GFN1-xTB (tight binding) predicts that NbW3Se8 (Imm2) (+1% biaxial strain in the (010) plane) has a N(E) within ~0.4 eV of EF of 0.303 states/eV per atom, an E(ε) − E(0) of 2.080 meV atom⁻¹ and an average in-plane stress (tensile positive) of 1.698 GPa.
PET-OMat-S (machine-learned potential) predicts that Zn4SSe2Te (Fmm2) has a V/N of 24 A^3/atom.
MACE-MPA-0 (machine-learned potential) predicts that Re4S3Se3Te2 (P3m1) (remark: doubtful: it includes the strain energy of another functional's geometry) has an E_f of -0.1 eV/atom.
PBE gives Hf2Zr3N5 (C2/m) (+1.5% shear strain between [001] and [010]) a N(E) within ~0.2 eV of EF of 0.317 states/eV per atom.
revPBE+D3(BJ) gives Ga5AlN5P (P3m1) (+2.25% shear strain between [1-100] and [11-20]) a N(E) within ~0.4 eV of EF of 0.046 states/eV per atom.
r2SCAN gives rutile TiO2 (P42/mnm) (-1% biaxial strain in the (001) plane) (remark: without LO-TO splitting) a highest optical phonon frequency at Γ of 831 1/cm. Experimentally, unstrained TiO2 (rutile, P42/mnm) has a highest zone-centre phonon of 826 cm⁻¹ (Raman).
PBEsol gives Ti2NbCN2 (I4mm) a density of 6.369 g cm⁻³, an average nearest-neighbor distance ⟨dNN⟩ of 2.101 Å, an a of 3.037 Å, a lattice parameter c of 12.93 Å and an average distance from the Ti site to its 6 nearest neighbors of 2.147 Å.
PBEsol predicts that IrPt2NiSi4 (Pm) (+0.5% biaxial strain in the (010) plane) has a N(E) within ~0.2 eV of EF of 0.247 states/eV per atom, an E(ε) − E(0) of 0.588 meV atom⁻¹ and an average in-plane stress (tensile positive) of 1.184 GPa.